[HSE06@PBE] zinc-blende CdSe (F-43m): computed direct gap Eg,dir = 1.373 eV; vs observed: band gap 1.7 eV (sphalerite, 300 K, direct)
[DFT (LDA)] ordered CdS0.5Se0.5 (Cm), Cm order with 50% unlike pairs: energy relative to the Cm ordering with 44% unlike pairs = -1.218 meV atom⁻¹
[SevenNet-0 (machine-learned potential)] Mn-Au compound Mn2Au (I4/mmm) (remark: not the ground state; doubtful: it relaxed to a cell whose proportions differ from the given one's by over 8%; without LO-TO splitting): highest Γ-point phonon frequency = 308 cm^-1
[MACE-MPA-0 (machine-learned potential)] InGaAl2AsSb3 (Pm), -2% uniaxial strain along [010]: energy relative to the unstrained structure = 2.245 meV atom⁻¹, uniaxial stress (tension positive) = -1.211 GPa
[DFT-PBEsol] Ti-Ga compound Ti2Ga (P63/mmc), at 2.5 GPa: V/N = 15.3 Å3/atom; vs observed: Ti2Ga (P63/mmc) at ambient pressure: volume 16.15 Å³/atom (diffraction)
[DFT-r2SCAN] Y2Pb2O7 (yttrium lead oxide) (Fd-3m), on the lattice of Sb2Pb2O7: computed band gap = 0.00 eV
[optB88-vdW] Re1 S3 Se1 W1 (P3m1): V/N = 18.8 Å3/atom
[DFT-r2SCAN] CoPdSi4 (cobalt palladium silicide) (R-3m), -3% uniaxial strain along [0001]: lattice parameter a = 3.887 Å, lattice parameter c = 38.42 Å, D_calc = 5.503 g/cm³, mean NN distance = 2.315 Å, minimum first-shell distance around Co = 2.209 Å, longest Co bond length in the first coordination shell = 2.361 Å
[PBE0@PBE] ordered GeTe0.75S0.25, ultrathin sheet, +2.4% biaxial strain in its plane: computed band gap = 2.14 eV
[DFT-PBEsol] ordered GaSb0.75P0.25 (P-43m), on the lattice of In4Sb3P: longitudinal sound velocity vl (polycrystalline) = 3.414 km s⁻¹, polycrystalline transverse sound velocity = 2.375 km s⁻¹, elastic Debye temperature θD = 241.7 K
[PBE+U] Co1 Cs1 O8 Si3 (C2): V/N = 16.1 Å3/atom
[PET-OMat-S (machine-learned potential)] trinickel silicide (Pm-3m), +2% biaxial strain in the (001) plane, other dimensions held (remark: without LO-TO splitting): highest Γ-point phonon frequency = 298 cm^-1